Crystal & Space group & Case & Functional & Remark & Result & lab value \\
\hline
Ga$_{5}$P$_{3}$As$_{2}$ & #160 & - & DFT-HSE06 & - & calculated direct gap E$_{g}$,dir 2.058 eV & GaP0.6As0.4 (alloy, F-43m): smallest direct gap 2.16 eV (polycrystal, 1e+17 carriers per cm³, 300 K, electroreflectance) \\
TaHf$_{3}$C$_{4}$ & #221 & - & DFT-PBEsol & - & atomic volume 11.8 Å^3/atom & - \\
wurtzite CdSe & P63mc & at 6 GPa & DFT-PBEsol & - & Voigt–Reuss–Hill shear modulus 8.99 GPa; Young's modulus E in the Hill approximation 25.98 GPa; single-crystal elastic constant C11 90.11 GPa; single-crystal elastic constant C12 77.46 GPa; single-crystal elastic constant C13 67.72 GPa & CdSe (P63mc) at ambient pressure: shear modulus 15.3 GPa, Young's modulus 50 GPa, C11 74.9 GPa (single crystal, 300 K), C12 46.1 GPa, C13 39.4 GPa \\
Ca$_{3}$AlO & #221 & - & DFT-HSE06 & - & minimum optical phonon frequency ω$_{min}$ at the Γ point (imaginary modes negative) 152.4 cm-1 & - \\
SrNiAuCd & #160 & (11$\bar{2}$0) plane strained biaxially by +4.5% & DFT-r2SCAN & - & density of electronic states g(E) within roughly 0.2 eV on either side of the Fermi level 0.438 states/eV per atom; ⟨v$_{F}$⟩ 5.473 10⁵ m/s; direction-averaged in-plane stress σ$_{ip}$ (positive for tension) 2.841 GPa & - \\
LaTe$_{2}$ (lanthanum ditelluride) & #12 & uniaxial [100] strain of +0.75% & DFT-HSE06 & - & calculated direct gap E$_{g}$,dir 1.499 eV & - \\
In$_{2}$O$_{3}$ (indium oxide) & #194 & - & DFT-r2SCAN & without LO-TO splitting & ω$_{max}$(Γ) 615 cm-1 & In2O3 (Ia-3): highest zone-centre phonon 636 cm⁻¹ (at 10 K, by Raman spectroscopy, on a single crystal) \\
Li$_{2}$Ga & #63 & uniaxial [010] strain of +1% & DFT-HSE06 & without LO-TO splitting & ω$_{max}$(Γ) 411 cm-1 & - \\
hcp Ru & P63/mmc & +1% uniaxial strain along [1-100] & DFT-PBEsol & without LO-TO splitting & ω$_{max}$(Γ) 265 cm-1 & - \\
BaPd$_{2}$Sn$_{2}$ & #12 & - & r2SCAN+SOC & doubtful: it includes the strain energy of another functional's geometry & E$_{form}$ -0.75 eV atom⁻¹ & - \\
BaCuF$_{4}$ & #127 & - & WC & - & m$_{e}$* 2.46 m_0 & - \\
cubic copper nitride & - & - & DFT-PBEsol & without LO-TO splitting & ω$_{max}$(Γ) 673 cm-1 & Cu3N (cubic anti-ReO3, Pm-3m): highest zone-centre phonon 629.1 cm⁻¹ (film, FTIR reflectivity and transmissivity) \\
Zr$_{4}$Ge$_{2}$CN & #164 & - & DFT (LDA) & - & E$_{form}$ -1.20 eV atom⁻¹ & - \\
InGaSb2 & Pmn21 & - & DFT-r2SCAN & - & mass density 5.568 g cm⁻³; mean nearest-neighbour (NN) spacing 2.699 Å; a 4.467 Å; lattice constant b 7.773 Å; unit cell dimension c 7.354 Å; avg. NN distance at the Sb site (4 neighbors) 2.750 Å & - \\
Au$_{2}$GeS$_{3}$ & #9 & - & HISS+SOC & - & calculated direct gap E$_{g}$,dir 1.920 eV & - \\
Mg$_{6}$ZnO$_{7}$ & #139 & under biaxial strain of +2.4% in the (110) plane, other dimensions fixed & DFT-HSE06 & - & calculated direct gap E$_{g}$,dir 5.080 eV & - \\
BaTiP$_{2}$S$_{8}$ & #147 & - & DFT-PBEsol & without LO-TO splitting & ω$_{max}$(Γ) 597 cm-1 & - \\
Fr$_{2}$MoOBr$_{5}$ & #107 & - & DFT-PBEsol & - & θ$_{D}$ from elastic constants 105.3 K & - \\
Sc$_{6}$Sn$_{2}$C & #164 & in the unit cell of Sc$_{6}$Sn$_{2}$O & DFT-PBEsol & - & phonon contribution to the basal-plane electrical resistivity at 300 K 59.10 micro-ohm cm; ρ$_{ph}$(300 K) along c 102.0 micro-ohm cm; electron-phonon coupling constant λ 0.459; mean free path of electrons at 300 K 2.465 nm & - \\
Al2PSbO8 & Cmmm & - & DFT-r2SCAN & - & a 6.061 Å; lattice constant b 6.279 Å; unit cell dimension c 5.720 Å; mass density 5.106 g cm⁻³; mean nearest-neighbour (NN) spacing 1.795 Å & - \\
Cu2POF5 & Imm2 & - & DFT-PBEsol & - & mass density 3.482 g cm⁻³; mean nearest-neighbour (NN) spacing 1.691 Å; a 5.929 Å; lattice constant b 6.071 Å; unit cell dimension c 7.130 Å; average distance from the Cu site to its first coordination shell 1.843 Å & - \\
Hf$_{2}$BSe & #160 & - & DFT-PBEsol & - & directionally averaged resistivity–mean free path product 16.71 10⁻¹⁶ Ω m²; in-plane ρλ product 13.14 10⁻¹⁶ Ω m²; ρλ along the c-axis 36.59 10⁻¹⁶ Ω m²; Hill-averaged Poisson ratio 0.213; longitudinal wave velocity of the polycrystalline aggregate 5.038 km/s; transverse sound velocity v$_{t}$ of the polycrystalline aggregate 3.044 km/s & - \\
CaNiSiGe$_{2}$ & #107 & in the unit cell of CaPtSiGe$_{2}$ & DFT-r2SCAN & - & ρλ along the c-axis 17.87 10⁻¹⁶ Ω m² & - \\
HfTaW$_{2}$C$_{4}$ & #65 & - & SevenNet-l3i5 (machine-learned potential) & - & atomic volume 11.2 Å^3/atom & - \\
Mg2Cd5Se2Te5 & R3m & - & DFT-r2SCAN & - & E$_{form}$ -0.77 eV atom⁻¹ & - \\
Nb$_{2}$PtAl$_{3}$ & #65 & (001) plane strained biaxially by -1% & DFT-r2SCAN & - & density of electronic states g(E) within roughly 0.2 eV on either side of the Fermi level 0.285 states/eV per atom; strain energy per atom 2.637 meV per atom; direction-averaged in-plane stress σ$_{ip}$ (positive for tension) -2.859 GPa & - \\
BaPdAsO$_{6}$ & #149 & - & DFT-HSE06 & - & bulk modulus K 109 GPa & - \\
Sc$_{3}$HfNb$_{2}$P$_{6}$ & #12 & - & PET-OMAD-S (machine-learned potential) & - & minimum optical phonon frequency ω$_{min}$ at the Γ point (imaginary modes negative) 47.34 cm-1 & - \\
MgZn$_{2}$S$_{3}$ & #186 & - & DFT-PBEsol & without LO-TO splitting & ω$_{max}$(Γ) 410 cm-1 & - \\
Mg$_{3}$Hg$_{2}$Te$_{5}$ & #160 & at p = 4 GPa & PET-MAD-S 1.6 (machine-learned potential) & - & minimum optical phonon frequency ω$_{min}$ at the Γ point (imaginary modes negative) 15.04 cm-1 & - \\
Ti2HfSb & P4/mmm & - & DFT-PBEsol & - & density of electronic states g(E) within roughly 0.2 eV on either side of the Fermi level 1.165 states/eV per atom; ⟨v$_{F}$⟩ 2.379 10⁵ m/s; Voigt–Reuss–Hill shear modulus 51.58 GPa; Young's modulus E in the Hill approximation 135.4 GPa; single-crystal elastic constant C11 154.9 GPa; single-crystal elastic constant C12 127.9 GPa & - \\
FeCr2S4 & C2/m & -2.4% biaxial strain in the (001) plane & optB88-vdW & - & density of electronic states g(E) within roughly 0.2 eV on either side of the Fermi level 0.675 states/eV per atom & - \\